LDA gives polar orthorhombic (Pca21) ZrO2 with Mg on 3.12% of the cation sites and compensating vacancies on 1.56% of the O sites ((001) film at 0% biaxial strain, one quasi-random Zr31MgO63 cell) (remark: not checked against measurements) a cell parameter a of 5.203 Å, a unit-cell dimension along the b axis of 5.014 Å and a c of 5.042 Å.
r²SCAN+rVV10 gives layered hexagonal (held flat) GaN with B on 6.25% of the cation sites (stress-free, one quasi-random Ga45B3N48 cell) (remark: not checked against measurements) a cell parameter a of 3.229 Å and a c of 4.895 Å.
r2SCAN gives Hf2CuSb3 (P-4m2, #115) a unit-cell edge length a of 3.901 Å and a lattice constant c of 8.551 Å. In experiments on it, a = 3.922, c = 8.595 Å (diffraction).
PBEsol predicts that zb-GaN:Zn,Nb with Zn on 16.7% and Nb on 8.33% of cation sites (cell and ions relaxed to zero stress, single Ga36Zn8Nb4N48 SQS cell) (remark: not checked against measurements) has a cell parameter a of 4.542 Å.